DFT results

At the r2SCAN meta-GGA level, the (001) surface of rock-salt HfC (Fm-3m) (4.6 Å film) shows a work function of 3.10 eV. When HfC (Fm-3m) is measured, the work function is 3.47 eV (298 K).

According to PBE+D3(BJ), a Ge2 Pb1 Sn1(11-20) slab (P3m1) (8.9 Å film) has an ionization potential of 4.41 eV.

According to PET-OMat-S+D3(BJ) (machine-learned potential), FeGa3 (iron trigallide) (P42/mnm) has a formation energy of -0.25 eV per atom. Experimentally, it has a formation enthalpy of -99.2 kJ/mol, or -0.257 eV/atom (powder, 298 K, direct synthesis calorimetry).

At the PBE+D3 level, a two-dimensional (2D) nanosheet of 2H-tin disulfide (P-3m1) (2 layers) shows an electron affinity of 5.61 eV. When SnS2 (P-3m1) is measured, the electron affinity is 4.24 eV.

According to DFT (PBE), an As2 Ga3 Sb1(100) slab (Imm2) (4.1 Å film) has an electron affinity of 3.51 eV.

At the DFT (PBEsol) level, Al1 Co2 Fe3 (P4/mmm) shows a transverse speed of sound in a polycrystal of 3.123 km/s and an elastic Debye temperature of 466.2 K.

According to DFT (PBEsol), an Al1 Co2 Cr1(110) slab (Fm-3m) (4.0 Å film) has a density of states within about 0.2 eV of the Fermi level of 1.089 states/eV per atom and a largest spin moment on one atom of 0.000 μB.

At the DFT-LDA level, an Al2 In1 Sb3(11-20) slab (P3m1) (4.4 Å film) shows a surface energy of 0.54 J/m².

At the MACE-MPA-0 (machine-learned potential) level, a Ge6 Nb1 Ta2(001) slab (C222) (6.8 Å film) shows a surface energy of 1.50 J/m².

According to vdW-DF2, an O5 Ta1 V1(010) slab (P21/m) (5.6 Å film) (remark: doubtful: it includes the strain energy of another functional's geometry) has a surface energy of 0.53 J/m².

According to r2SCAN meta-GGA, substitutional aluminum on the gallium site in wurtzite gallium nitride (P63mc) (1 in 24) has a calculated widest gap near the Fermi level of 2.450 eV and a calculated gap between filled and empty levels of 2.450 eV. Measurements on undoped GaN (wurtzite, P63mc) find a band gap of 3.4 eV (at Γ).

At the DFT (PBE) level, the (11-20) surface of ScNbCo2Sb2 (R3m) (8.3 Å film) shows an ionization potential of 4.07 eV.

According to PET-OMAD-S (machine-learned potential), WC-type tantalum carbide has a volume of 11.3 Å³ per atom. In experiments on TaC (Fm-3m), the volume is 11.04 Å³/atom (diffraction).

At the MACE-MPA-0 (machine-learned potential) level, C2 Li3 Na1 O6 (C2/m) (remark: doubtful: the cell and its end members may not have kept one structure) shows an energy of mixing from Na2CO3 and Li2CO3 in the C2/m structure of 33.52 meV/atom.

At the HSE06 hybrid DFT level, R8 Si (R-3) shows a calculated smallest direct gap of 1.210 eV. Experiment gives Si (diamond, Fd-3m) a smallest direct gap of 3.4 eV (approximate).

At the DFT (PBE) level, the (110) surface of Cu2InAl3 (Fmm2) (8.8 Å film) shows a mean distance to the nearest neighbour of 2.549 Å, a distance between the film's outermost nuclei of 7.268 Å and a shortest distance between two atoms of 2.464 Å.

According to MACE-MPA-0 (machine-learned potential), O5 P1 Ta1 (C2/c) has a volume of 13.5 Å³ per atom. Experiment gives O5 P1 Ta1 (P21/c) a volume of 14.08 Å³/atom (diffraction).

According to r2SCAN+D3(BJ)-ATM, the neutral oxygen vacancy (next to 2 Ti) in Nb1 O6 Sr2 Ti1 (P4/mmm) (30-atom cell, from the pure elements) (remark: doubtful: it includes the strain energy of another functional's geometry) has a formation energy of 6.63 eV.

According to DFT (PBE), Cs6O2ICl (P-6m2) has a lattice constant a of 8.096 Å, a lattice constant c of 7.257 Å, a density of 3.998 g/cm³, a mean distance to the nearest neighbour of 3.077 Å and a shortest distance between two atoms of 2.832 Å.

According to SevenNet-0 (machine-learned potential), Cl1 F1 Na2 (P4/mmm) has a volume of 18.7 Å³ per atom.

At the DFT-LDA level, ordered TiS0.25Se1.75 (Pm) shows a density of states within about 0.4 eV of the Fermi level of 0.436 states/eV per atom.

At the DFT (PBE) level, a P2 S1 Si2(010) slab (Cmc21) (12.5 Å film) shows a calculated band gap of 1.24 eV.

According to DFT (PBE), Sr (Im-3m) (remark: doubtful) has a Drude plasma energy (mean over directions) of 2.502 eV.

At the r2SCAN+D3(BJ)-ATM level, Hf2SSeTe2 (Cm) shows a density of states within about 0.4 eV of the Fermi level of 0.145 states/eV per atom.

At the r2SCAN+D3(BJ) level, the neutral nitrogen vacancy (site 1 of 4) in ordered In0.75Ga0.25N (R3m) (32-atom cell, from the pure elements) shows a formation energy of 1.75 eV.

At the DFT-LDA level, a two-dimensional (2D) nanosheet of Td-tungsten ditelluride (1 layer) shows a density of states within about 0.2 eV of the Fermi level of 0.164 states/eV per atom.

According to PBE+D3(BJ), a sheet of Pb3SnO4 (Pm) (1 layer) (remark: doubtful) has an ionization potential of 4.96 eV.

At the MACE-MPA-0 (machine-learned potential) level, Si9C (Imm2) shows a shear modulus (Hill average) of 43.58 GPa and a Young's modulus (Hill average) of 109.7 GPa.

At the r2SCAN meta-GGA level, Fe9 Gd1 Y2 (R3m) (remark: doubtful: it includes the strain energy of another functional's geometry) shows a formation energy of 0.05 eV per atom.

At the MACE-MPA-0+D3(BJ) (machine-learned potential) level, Hf3 S4 Se2 (Cm) shows a formation energy of -1.60 eV per atom.

At the DFT-LDA level, a two-dimensional (2D) nanosheet of 1T-tin diselenide (P-3m1) (2 layers) shows an ionization potential of 6.13 eV.

According to DFT (PBEsol), a fcc copper(110) slab (5.0 Å film) has a work function of 4.57 eV. Experiment gives it a work function of 4.5 eV (single crystal, (110) face, angle-resolved photoemission).